Computed values

Sc2BiAl3O9 (Cmmm, #65) / MACE-MPA-0 (machine-learned potential) (remark: without LO-TO splitting) / ω_max(Γ) 790 1/cm
CdWMoO6, 2D slab / PBEsol / computed energy gap 0.00 eV
MnPS3 (C2/m) / r2SCAN (remark: doubtful) / harmonic mean of the directional hole effective masses 1.031 m₀
Si3Sb4 (P63/m) / TPSS (remark: doubtful) / DOS within ~0.4 eV of EF 0.268 states/eV per atom
W2MoReTe8 (Pm, #6) / LDA / DOS within ~0.4 eV of EF 0.393 states/eV per atom
Y3GaO6 (R3, #146) / PBEsol / computed energy gap 4.20 eV [experiment: Y3GaO6 (Cmc21): band gap 5.49 eV (powder, UV-visible absorption)]
Co5Pd3 (C2/m, #12), -4.5% [010] uniaxial strain / PBEsol / DOS within ~0.2 eV of EF 1.031 states/eV per atom / spin polarization near the Fermi level -72.61 % / largest atomic spin magnetic moment 1.846 μ_B / uniaxial normal stress (compression negative) -16.35 GPa
GeBi2Te4 (I-4m2, #119) / PBEsol / formation energy per atom -0.05 eV/atom [experiment: GeBi2Te4 (alloy, R-3m): formation enthalpy -114 kJ/mol (quantitative DTA)]
Hf3ZrO8 (Amm2, #38), +2% [001] uniaxial strain / HSE06@PBE / computed energy gap 6.47 eV
BaSrZr2O6 (P4mm), on the lattice of BaSrTi2O6 / PBE / computed energy gap 3.57 eV
SiGe (P-3m1, #164) / GFN1-xTB (tight binding) (remark: doubtful: the gap is so narrow that the bands may be crossed or inverted) / computed energy gap 0.09 eV [experiment: Si0.5Ge0.5 (alloy, amorphous): optical gap 1.43 eV (film, hydrogenated a-Si,Ge:H, about 50 at.% Ge, magnetron sputtered, Tauc plot)]
cubic cesium silver antimony bromide, (001) plane strained biaxially by -3%, remaining dimensions unchanged / LDA / strain energy 17.70 meV atom⁻¹ / mean biaxial stress (tension positive) -3.194 GPa
tungsten disilicide (P6/mmm, #191) / PBEsol / DOS within ~0.2 eV of EF 0.415 states/eV per atom / average band velocity magnitude at EF 8.223 10⁵ m/s / total energy with respect to the P6222 structure 615.0 meV atom⁻¹
rock-salt LuS (Fm-3m) / r2SCAN / formation energy per atom -2.13 eV/atom [experiment: formation enthalpy -416.6 kJ/mol, or -2.159 eV/atom (powder, 298 K, Knudsen effusion mass spectrometry with Gibbs-Duhem integration)]
BaGaBO3Cl2 (P63/m) / HSE06@PBE / computed energy gap 5.87 eV
Na2HgI4 (I-4, #82), (001) plane strained biaxially by +2%, remaining dimensions unchanged / HSE06@PBE / computed minimum direct energy gap 3.233 eV
Co3Ni4Cu (P4mm, #99), uniaxial ε_[100] = +2%, ε⊥ = 0 / PET-OMat-S (machine-learned potential) / strain energy 4.200 meV atom⁻¹ / uniaxial normal stress (compression negative) 6.000 GPa
SnSi6Ge7 (R3m, #160) / PBEsol / length of lattice vector a 3.966 angstrom / c lattice constant 68.32 angstrom / ρ 4.258 g/cm3 / avg. NN distance rNN 2.409 angstrom / minimum first-shell coordination distance d_min of Ge 2.376 angstrom / longest Ge bond length in the first coordination shell 2.632 angstrom
CaSrHg2 (Fm-3m, #225) / LDA / computed energy gap 0.00 eV
AlB2-type tantalum diboride (P6/mmm, #191) / LAK / DOS within ~0.2 eV of EF 0.336 states/eV per atom / average band velocity magnitude at EF 8.845 10⁵ m/s
Mg4SnSeTe4 (R3m) / PET-OMAD-S (machine-learned potential) (remark: without LO-TO splitting) / ω_max(Γ) 263 1/cm
Sn2GeSi (R3m, #160), +1.2% [11-20] uniaxial strain / GFN1-xTB (tight binding) / strain energy 0.149 meV atom⁻¹ / uniaxial normal stress (compression negative) 0.178 GPa
ZrSnO4 (Cmmm, #65), -3% (010) biaxial strain / PBEsol (remark: doubtful) / mean biaxial stress (tension positive) -19.36 GPa
Al2BN3 (P3m1), at 2 GPa / r2SCAN / mean atomic volume 8.9 Å³ per atom